First-principles data

Compound  Symmetry  System  Method  Remark  Result  experimental value
monoclinic PtVGeSi  Pm  -  rev-vdW-DF2  -  electronic DOS in a window of about ±0.2 eV centered on the Fermi energy 0.634 states/eV per atom  -
CoF2  P42/mnm  -  PBE  not the ground state  atomic volume 12.0 Å³ per atom  volume 11.68 Å³/atom (293 K, diffraction)
TaS$_2$  -  two-dimensional crystal, biaxial in-plane strain ε = -1.2%  PBE  -  electronic DOS in a window of about ±0.2 eV centered on the Fermi energy 0.730 states/eV per atom; E$_{strain}$ 4.664 meV per atom; mean normal membrane stress (tension positive) -2.070 N/m  -
Al3AsSb2  Imm2  -  PET-OMAD-S (machine-learned potential)  -  atomic volume 26.9 Å³ per atom  -
tetragonal Hg$_2$SSe  P-4m2  (001)-plane biaxial strain: +1%, cell clamped out of plane  PBEsol  doubtful: it includes the strain energy of another functional's geometry  E$_{strain}$ 12.92 meV per atom  -
monoclinic PbMg$_5$S$_3$Se$_3$  Cm  -  MS2  -  computed lowest direct bandgap 2.660 eV  -
rhombohedral NaSbTe$_2$  R-3m  -  PBE  doubtful: it includes the strain energy of another functional's geometry  relative energy vs. the P3m1 polymorph -110.2 meV per atom  -
Re2AlB2  Cmmm  -  PBEsol  without LO-TO splitting  top zone-centre optical mode 769 cm^-1  -
tetragonal Ti$_4$Ir$_5$Ni  P4/mmm  -  PBEsol  doubtful  electronic DOS in a window of about ±0.2 eV centered on the Fermi energy 0.912 states/eV per atom; maximum spin magnetic moment on a single atom 0.083 μB  -
AuInSe2  P3m1  -  MACE-MPA-0 (machine-learned potential)  without LO-TO splitting  top zone-centre optical mode 183 cm^-1  -
tetragonal PtAg$_3$CuAl$_3$  P4mm  -  PET-OMat-S (machine-learned potential)  without LO-TO splitting  top zone-centre optical mode 269 cm^-1  -
cubic LuRu$_3$C  Pm-3m  -  PBEsol  -  atomic volume 13.6 Å³ per atom  -
trigonal Ga$_4$SeS$_3$  P3m1  -  PBE+D3(BJ)  -  atomic volume 22.5 Å³ per atom  -
CdSn5O6  Cm  +1.5% uniaxial strain along [100]  LDA  -  atomic volume 16.8 Å³ per atom  -
B2 NiMn  -  -  PW91  -  magnetic moment 2.17 Bohr magnetons per atom  -
antiperovskite MgCNi$_3$  -  at a pressure of 12 GPa  PBE  -  lattice parameter a 3.743 angstrom; density 6.724 g/cm^3; mean distance to the closest neighbouring atom 2.027 angstrom; minimum distance from Ni to its nearest neighbors 1.872 angstrom; distance from Ni to its farthest first-shell neighbor 1.872 angstrom; ΔV/V$_0$ -5.866 %  MgCNi3 (cubic antiperovskite, Pm-3m) at ambient pressure: a = 3.811 Å
tetragonal Ca$_2$VSi$_2$O$_8$  P4bm  -  PBE+U  -  magnetic moment 0.08 Bohr magnetons per atom  -
MgZnSeTe  Pmm2  -  WC  -  atomic volume 28.1 Å³ per atom  -
TlScS2  P63/mmc  -  HSE06  -  computed electronic band gap 1.40 eV  band gap 1.51 eV (optical)
rhombohedral Zn$_2$SnSiO$_6$  R3  biaxial ε$_∥$ = -1.2%, (0001) plane  PBE  doubtful  hole eff. mass (directional harmonic avg.) 1.978 mₑ  -
tetragonal Mn$_2$Sb  P4/nmm  antiferromagnetic order between adjacent (110) planes  r2SCAN  -  electronic DOS in a window of about ±0.2 eV centered on the Fermi energy 0.552 states/eV per atom; electron spin polarization in an energy window around E$_F$ 21.70 %; maximum spin magnetic moment on a single atom 3.698 μB  Mn2Sb (P4/nmm): ordered moment 2.1 μB (for Mn, site I, neutron diffraction)
tetragonal MnFePtNi$_9$  P4mm  -  PET-OMat-S (machine-learned potential)  -  formation energy per atom -0.09 eV per atom  -
monoclinic HfZr$_2$CN$_2$  C2/c  -  PBE  -  electronic DOS in a window of about ±0.4 eV centered on the Fermi energy 0.275 states/eV per atom; ΔE relative to the Imm2 configuration -1.380 meV per atom  -
tetragonal K$_4$SrSe$_2$F$_2$  P4/mmm  -1.2% uniaxial deformation along [001]  PBE+D3(BJ)  -  atomic volume 35.5 Å³ per atom  -
trigonal Zn$_3$CSe  P3m1  -  PBE  -  atomic volume 15.6 Å³ per atom  -
rhombohedral BiFeO$_3$  R3c  -  MACE-MPA-0 (machine-learned potential)  not the ground state  atomic volume 13.1 Å³ per atom  volume 12.36 Å³/atom (296 K, diffraction)
hexagonal CoCu  P-6m2  -  BLYP  -  atomic volume 12.1 Å³ per atom  -
tetragonal Sr$_3$Ti$_2$SnO$_9$  P4/mmm  -  optB88-vdW  -  hole eff. mass (directional harmonic avg.) 1.244 mₑ  -
tetragonal La$_2$ScTiO$_6$  P4/mmm  at a pressure of 6 GPa  PBE  -  ΔV/V$_0$ -3.327 %  -
face-centered cubic Ru  -  -  AM05  -  atomic volume 13.3 Å³ per atom  Ru (P63/mmc): volume 13.55 Å³/atom (diffraction)
orthorhombic FePtNi$_2$  Pmma  -  AM05  doubtful: it includes the strain energy of another functional's geometry  formation energy per atom -0.13 eV per atom  -
Ge5SiN8  Pm  -  PET-OMat-S (machine-learned potential)  -  atomic volume 12.3 Å³ per atom  -